First-principles data

HSE06 hybrid DFT gives NiSbO2Cl [P2_1/m, no. 11] a theoretical Eg (direct) of 3.34 eV and a theoretical band gap in the presence of spin-orbit coupling of 3.23 eV. HSE06 hybrid DFT gives Cs2Li2ZnF6 [R-3m, no. 166] a theoretical Eg (direct) of 7.84 eV and a theoretical band gap in the presence of spin-orbit coupling of 7.83 eV. r2SCAN+rVV10 gives Fr4CrS4 [P4_2/nmc, no. 137] a theoretical Eg (direct) of 1.31 eV and a theoretical band gap in the presence of spin-orbit coupling of 1.23 eV. HSE06 hybrid DFT predicts that Ba2CuO2I2 [I4/mmm, no. 139] has a theoretical Eg (direct) of 1.95 eV. HSE06 hybrid DFT predicts that Tl5Te2Br [I4/mcm] has a theoretical Eg (direct) of 0.32 eV, a theoretical band gap in the presence of spin-orbit coupling of 0.14 eV and a theoretical SOC-corrected minimum direct gap of 0.14 eV. HSE06 hybrid DFT gives GdBr2F [P6_3/mmc, no. 194] a theoretical Eg (direct) of 4.70 eV. HSE06 hybrid DFT gives CaTiS3 [Pnma, no. 62] a theoretical Eg (direct) of 1.03 eV and a theoretical band gap in the presence of spin-orbit coupling of 1.01 eV. HSE06 hybrid DFT gives SrBi2Nb2O9 [Cmc2_1, no. 36] a theoretical Eg (direct) of 3.64 eV, a theoretical band gap in the presence of spin-orbit coupling of 3.67 eV and a theoretical SOC-corrected minimum direct gap of 3.67 eV. As measured, SrBi2Nb2O9 (Cmc21) has a band gap of 3.43 eV (powder, UV-visible absorption edge). HSE06 hybrid DFT predicts that Zn2SiSe4 [I-42m] has a theoretical Eg (direct) of 3.26 eV and a theoretical band gap in the presence of spin-orbit coupling of 3.11 eV. HSE06 hybrid DFT gives Rb3La2DySe6 [C2/m, no. 12] (remark: 4f levels left out) a theoretical Eg (direct) of 3.21 eV. HSE06 hybrid DFT predicts that SnO2 [I4/m, no. 87] has a theoretical Eg (direct) of 3.85 eV, a theoretical band gap in the presence of spin-orbit coupling of 3.67 eV and a theoretical SOC-corrected minimum direct gap of 3.85 eV. When SnO2 (P42/mnm) is measured, the band gap is 3.6 eV (n-type). When SnO2 (tetragonal, P42/mnm) is measured, the band gap is 3.6 eV. r2SCAN+U predicts that KLi2CeCl6 [R3, no. 146] has a theoretical Eg (direct) of 2.14 eV. HSE06 hybrid DFT gives KNiPuF6 [P312, no. 149] a theoretical Eg (direct) of 3.83 eV. HSE06 hybrid DFT predicts that BaAuScSe3 [P2_1/m, no. 11] has a theoretical Eg (direct) of 0.90 eV, a theoretical band gap in the presence of spin-orbit coupling of 0.85 eV and a theoretical SOC-corrected minimum direct gap of 0.85 eV. HSE06 hybrid DFT predicts that CeTiV2O6 [P1] has a theoretical Eg (direct) of 2.06 eV. HSE06 hybrid DFT predicts that TiVI6 [P-31m, no. 162] has a theoretical Eg (direct) of 1.42 eV and a theoretical band gap in the presence of spin-orbit coupling of 1.28 eV.